formula  space group  system  experimental value  method  result
CrTiNbN3  P3m1  -  -  rSCAN  net magnetic moment 0.40 μB per atom
Cs2PdC2  P-3m1  -  volume 29.02 Å³/atom (diffraction)  r²SCAN+D3(BJ)-ATM  volume 29.0 Å³ per atom
Hf2Zr3C5  R-3m  -1.5% strain along the [1-100] axis, no transverse cell relaxation  -  PBEsol  density of states within about 0.2 eV of the Fermi level 0.148 states/eV per atom; energy relative to the unstrained cell 4.417 meV/atom; uniaxial stress, positive in tension -7.443 GPa
Ca2MnCoO6  P4/mmm  -  -  PET-OMat-S (machine-learned potential)  volume 10.9 Å³ per atom